* N2SiZn (space group P3m1), ε_[0001] = -1%, uniaxial: PET-MAD-S 1.6 (machine-learned potential) mean atomic volume 10 Å3/atom
* GeSiO4 (space group P-3m1): optB88-vdW mean atomic volume 20 Å3/atom
* S2Ti (space group P-3m1), +1% isotropic strain within the (0001) plane: DFT-LDA mean atomic volume 18 Å3/atom [experiment: unstrained S2Ti (P-3m1): volume 19.14 Å³/atom (diffraction)]
* MnNa2O6Si2 (space group Fdd2): PBE+U mean atomic volume 14 Å3/atom
* ordered GeS0.5Te0.5 (space group Cm), -1% isotropic strain within the (100) plane: GGA-PBE mean atomic volume 25 Å3/atom
* PdPt (space group Pm-3m): revPBE mean atomic volume 16 Å3/atom
* Pb2BiNbO6 (space group P4/mmm): SevenNet-l3i5 (machine-learned potential) mean atomic volume 16 Å3/atom
* AgCuF4Na (space group Pc): DFT-LDA mean atomic volume 12 Å3/atom
* L12 Mg3Sn: GGA-PBEsol mean atomic volume 23 Å3/atom
* BiSbTe (space group P3m1), ε_[1-100] = +1.5%, uniaxial: GGA-PBEsol mean atomic volume 32 Å3/atom
* AgIn4Ni (space group I422), -0.5% isotropic strain within the (001) plane: r²SCAN mean atomic volume 20 Å3/atom
* MnO6Sr2Ti (space group P4/mmm): PET-OMat-S (machine-learned potential) (remark: not the ground state) mean atomic volume 12 Å3/atom
* Al2C4Ti3V3 (space group P3m1): GGA-PBE mean atomic volume 12 Å3/atom
* cubic Mg2Sn, 3 GPa: GGA-PBEsol mean atomic volume 24 Å3/atom [experiment: Mg2Sn (Fm-3m) at ambient pressure: volume 25.80 Å³/atom (diffraction)]
* BC8 C: WC mean atomic volume 6 Å3/atom [experiment: C (Fd-3m): volume 5.67 Å³/atom (323 K, diffraction)]
* C5Ti8 (space group R-3m): SevenNet-0 (machine-learned potential) mean atomic volume 12 Å3/atom
* AlCuTi2 (space group P4/mmm), -0.5% isotropic strain within the (001) plane: EAM (force field) mean atomic volume 16 Å3/atom
* CdSSeSn (space group R3m): optB88-vdW mean atomic volume 25 Å3/atom
* MgO3Zn2 (space group P-3m1), +4.5% isotropic strain within the (0001) plane: GGA-PBEsol mean atomic volume 10 Å3/atom
* ordered Sn0.75Ge0.25O (space group Cm): rev-vdW-DF2 mean atomic volume 17 Å3/atom
* Ni3RuSi4 (space group Pm): SevenNet-0 (machine-learned potential) mean atomic volume 13 Å3/atom
* ordered Sn0.5Ge0.25Si0.25 (space group P3m1), 4.5 GPa: LAK mean atomic volume 27 Å3/atom
* low cristobalite (O2Si), ε_[110] = +2%, uniaxial: non-SCC DFTB (tight binding) mean atomic volume 14 Å3/atom [experiment: unstrained O2Si (P41212): volume 14.36 Å³/atom (301 K, diffraction)]
* CoGe4NiPt2 (space group Pm), ε_[100] = -1.6%, uniaxial: r²SCAN mean atomic volume 15 Å3/atom
* antifluorite Li2Se (space group Fm-3m): r²SCAN mean atomic volume 18 Å3/atom [experiment: volume 18.05 Å³/atom (diffraction)]
* MgO (space group R-3m): WC mean atomic volume 10 Å3/atom [experiment: MgO (Fm-3m): volume 9.35 Å³/atom (300 K, diffraction)]
* O4ScTa (space group Cmc2_1), +3% isotropic strain within the (001) plane: SevenNet-l3i5 (machine-learned potential) mean atomic volume 14 Å3/atom
* In3GaP4 (space group P-43m): GGA-PBEsol mean atomic volume 24 Å3/atom
* SnGe5Se2Te4 (space group Cm): DFT-LDA mean atomic volume 25 Å3/atom
* Ge4Ni3Pt (space group Pmc2_1), ε_[100] = +1.5%, uniaxial: SevenNet-0 (machine-learned potential) mean atomic volume 14 Å3/atom
* Ti7V (space group P-6m2), +2% isotropic strain within the (0001) plane: GGA-PBEsol mean atomic volume 17 Å3/atom
* ordered SrHf0.5Ti0.5O3 (space group P4/mmm): GGA-PBEsol mean atomic volume 13 Å3/atom